Calculated properties

compound & symmetry & case & method & remark & result & observed \\
\hline
Li$_{4}$SrN$_{2}$ & I4$_{1}$/amd, tetragonal & - & r²SCAN & - & orientationally averaged effective hole mass (harmonic average) 4.131 m₀ & - \\
InAg$_{6}$Al & P4/mmm, tetragonal & - & rev-vdW-DF2 & - & density of electronic states g(E) within roughly 0.2 eV on either side of the Fermi level 0.293 states/eV per atom & - \\
Sb$_{2}$O$_{2}$Se & I4/mmm, tetragonal & - & PBEsol & - & softest optical mode frequency at q = 0 (negative if unstable) -50.75 1/cm & - \\
Li$_{3}$AgCl$_{4}$ & R3m, rhombohedral & - & DD-PBE0 & - & computed minimum direct energy gap 6.048 eV & - \\
Mg$_{3}$Zn$_{3}$S$_{2}$Te$_{3}$Se & Cm, monoclinic & [010] axis strained uniaxially by +2% & HSE06 & - & computed minimum direct energy gap 2.539 eV & - \\
silica (SiO$_{2}$) & C222$_{1}$, orthorhombic & - & r2SCAN+D3(BJ) & - & softest optical mode frequency at q = 0 (negative if unstable) 55.36 1/cm; average high-frequency dielectric constant 2.193; long-wavelength index of refraction (isotropic average) 1.481 & SiO2 (amorphous): refractive index 1.458 (fibre core); SiO2 (α-quartz, P3121): electronic permittivity 2.4 \\
MgGePAs & R3m & - & PET-OMat-S (machine-learned potential) & - & bulk modulus K 48 GPa & - \\
chromium monocarbide (CrC) & Fm$\bar{3}$m, cubic & - & optB88-vdW & - & magnetic moment 0.7 μB per atom & - \\
WRuIrRh & Pmmm, orthorhombic & - & SevenNet-0 (machine-learned potential) & without LO-TO splitting & ω$_{max}$(Γ) 153 1/cm & - \\
ZnIn2O4 & Cmcm & - & PBEsol & - & atomic volume 12 Å^3/atom & - \\
K$_{4}$NaAg$_{3}$O$_{4}$ & I$\bar{4}$2m, tetragonal & - & PBEsol & doubtful: the cell and its end members may not have kept one structure & ΔH$_{mix}$ relative to KNaO (P4/nmm) and KAgO (P4/nmm) 3.159 meV per atom & - \\
ZrTa$_{2}$Rh$_{9}$ & P$\bar{3}$m1, trigonal & [11$\bar{2}$0] axis strained uniaxially by +2% & r²SCAN & - & cell parameter a 5.497 Å; lattice parameter c 6.703 Å; calculated density 12.89 g/cm^3; mean nearest-neighbor separation 2.718 Å; d$_{min}$(Ta–first shell) 2.720 Å; longest Ta–X distance (X = first-shell neighbor) 2.802 Å & - \\
LuCuOS & Cmme, orthorhombic & - & WC & - & orientationally averaged effective hole mass (harmonic average) 0.430 m₀ & - \\
Mg3ZnO4 & I-42m & - & B3PW91 & - & computed band-gap energy 4.8 eV & - \\
HfGe2 & Cmcm & +1.5% biaxial strain in the (001) plane & HISS & - & atomic volume 18 Å^3/atom & unstrained HfGe2 (Cmcm): volume 18.03 Å³/atom (diffraction) \\
ZrTiSe4 & P-1 & - & AM05 & doubtful: it includes the strain energy of another functional's geometry & ΔH$_{mix}$ relative to ZrSe$_{2}$ (P21/m) and TiSe$_{2}$ (P21/m) 11.65 meV per atom & - \\